DFT results

Crystal	Space group	Functional	Result	lab value
InSiTe3	P-31m	hybrid DFT (HSE06)	computed least direct gap 1.19 eV	-
BaZnSbF	P4/nmm	hybrid DFT (HSE06)	computed least direct gap 0.11 eV; computed band gap with spin-orbit coupling 0.00 eV	-
CaTeO3	Pmmn	HSE06+D3	computed least direct gap 4.12 eV; computed band gap with spin-orbit coupling 4.11 eV; density 4.89 g/cm³; energy above competing phases 74 meV/atom	-
SrZnO2	Pnma	hybrid DFT (HSE06)	computed least direct gap 3.89 eV; computed band gap with spin-orbit coupling 3.89 eV	SrZnO2 (Pnma): band gap = 3.95 eV (nanostructure, optical absorption edge)